First-principles data

With PBE, we obtain for Sc₂TaNbO₈ in P2, No. 3 a V/N of 11.9 Å³ per atom.

With PBE+U, we obtain for EuRuAl₃ in P4/mmm, No. 123 a V/N of 18.8 Å³ per atom.

When InTe (Fm-3m) at ambient pressure is measured, the volume is 29.22 Å³/atom (diffraction). With PBE, we obtain for InTe-I (under 2 GPa) a V/N of 30.8 Å³ per atom.

Calculations on LiBiTi₂O₆ in R3, No. 146 (-2% equibiaxial strain in (0001)) with r2SCAN yield a V/N of 11.1 Å³ per atom.

With PBE+SOC, we obtain for LaAgO₂ in R3̄m, No. 166 a V/N of 19.7 Å³ per atom.

Calculations on Ga₂AlSb₃ in Imm2, No. 44 (+1.2% equibiaxial strain in (001)) with PBE yield a V/N of 30.5 Å³ per atom.

Experiment gives BAs (F-43m) a volume of 13.63 Å³/atom (diffraction). With GFN1-xTB (tight binding), we obtain for wurtzite BAs in P6₃mc, No. 186 a V/N of 13.1 Å³ per atom.

As measured, MgTe2 (Pa-3) has a volume of 28.89 Å³/atom (diffraction). Calculations on MgTe₂ in R3̄m, No. 166 with revPBE+D3(BJ) yield a V/N of 31.8 Å³ per atom.

With PBE, we obtain for rhombohedral BiAlO₃ in R3c, No. 161 (+2% equibiaxial strain in (0001)) a V/N of 11.9 Å³ per atom.

With RPBE, we obtain for La₂CdSi in Amm2, No. 38 a V/N of 30.0 Å³ per atom.

Calculations on CsSrF₃ in Pm3̄m, No. 221 with PBEsol yield a V/N of 21.2 Å³ per atom.

Calculations on NaBi₂ in Fd3̄m, No. 227 with r2SCAN yield a V/N of 34.4 Å³ per atom.